DFT results

AgBaISe (space group R-3m) | HSE06 | computed minimum direct band gap 2.42 eV | computed band gap in the presence of spin-orbit coupling 2.29 eV | computed SOC-corrected minimum direct gap 2.29 eV
C12H14O6 (space group C2221) | r2SCAN+rVV10 | computed minimum direct band gap 4.20 eV
Cu3O4Y (space group Pm-3n) | HSE06 | computed minimum direct band gap 0.31 eV
Br3ClSe (space group Pmn21) | HSE06 | computed minimum direct band gap 2.71 eV | computed band gap in the presence of spin-orbit coupling 2.16 eV
Co3Mn3O16Ti2 (space group Cm) | HSE06 | computed minimum direct band gap 2.70 eV
Cu2O4Y (space group I41/a) | HSE06 | computed minimum direct band gap 1.90 eV
LaErS3 (space group Pnma) | HSE06 (remark: 4f levels left out) | computed minimum direct band gap 1.62 eV; vs measured: band gap = 1.6 eV (diffuse reflectance)
EuO5SiV (space group P-1) | HSE06 | computed minimum direct band gap 0.19 eV
ordered Sn0.5Ge0.5Se (space group Pmc21) | HSE06 | computed minimum direct band gap 1.48 eV | computed band gap in the presence of spin-orbit coupling 1.10 eV | computed SOC-corrected minimum direct gap 1.41 eV
C2H7N9O3 (space group P-1) | r2SCAN+rVV10 | computed minimum direct band gap 3.28 eV
C2I3N2Rb (space group Pmmn) | HSE06 | computed minimum direct band gap 4.29 eV | computed band gap in the presence of spin-orbit coupling 3.84 eV | computed SOC-corrected minimum direct gap 4.13 eV
Br4F2Rb2Tc (space group C2/m) | HSE06 | computed minimum direct band gap 2.92 eV
scandium fluoride (ScF3) (space group P6/mmm) | HSE06 | computed minimum direct band gap 9.16 eV | computed band gap in the presence of spin-orbit coupling 8.79 eV
KLi6O6W (space group R-3m) | HSE06 | computed minimum direct band gap 1.81 eV
Br12CSc7 (space group R3) | HSE06 | computed minimum direct band gap 0.60 eV
CrO8S2Tl (space group C2/m) | HSE06 | computed minimum direct band gap 4.95 eV | computed band gap in the presence of spin-orbit coupling 4.88 eV
B4BaO12Sb2 (space group C2/c) | HSE06 | computed minimum direct band gap 5.69 eV | computed band gap in the presence of spin-orbit coupling 5.49 eV | computed SOC-corrected minimum direct gap 5.69 eV
CoO8SbSr4 (space group Cmmm) | HSE06 | computed minimum direct band gap 3.19 eV | computed band gap in the presence of spin-orbit coupling 3.10 eV
wurtz-stannite AgCd2GaS4 | GW (G0W0 from r2SCAN) | computed minimum direct band gap 2.41 eV | spectral weight of the quasiparticle peak at the VBM 0.76 | QP renormalization factor Z_CBM 0.80 | computed band gap in the presence of spin-orbit coupling 2.40 eV | computed SOC-corrected minimum direct gap 2.40 eV; vs measured: band gap = 2.28 eV (single crystal, 297 K, optical absorption edge)
CoLi2RhSn2Ti2 (space group P-4m2) | HSE06 | computed minimum direct band gap 1.65 eV | computed band gap in the presence of spin-orbit coupling 1.26 eV | computed SOC-corrected minimum direct gap 1.61 eV
InO4Ru (space group P21/c) | HSE06 | computed minimum direct band gap 1.90 eV
In4SnSe7 (space group Pc) | HSE06 | computed minimum direct band gap 2.24 eV | computed band gap in the presence of spin-orbit coupling 2.14 eV | computed SOC-corrected minimum direct gap 2.14 eV
Sr2BeHfS5 (space group Cmc21) | HSE06 | computed minimum direct band gap 2.03 eV | computed band gap in the presence of spin-orbit coupling 1.90 eV | computed SOC-corrected minimum direct gap 2.02 eV
Cs2Se8SrU3 (space group R3m) | HSE06 | computed minimum direct band gap 2.47 eV